Simulation summary

When L12-ordered Ni3Co is calculated with HSE06, the magnetic moment is 1.1 μB/atom. Experiment gives Ni3Co (alloy, Fm-3m) a saturation moment per atom of 0.9625 μB (magnetic induction). We ran LDA+SOC on TiAs (titanium arsenide) [P-6m2] (biaxially strained by -3% in the (0001) plane, cell otherwise fixed) and found that its magnetic moment is 0.2 μB/atom. When GdSnO [P4/nmm] is calculated with LDA, the magnetic moment is 2.3 μB/atom. We ran EV93 on PrNiSi [P4/nmm] and found that its magnetic moment is 0.9 μB/atom.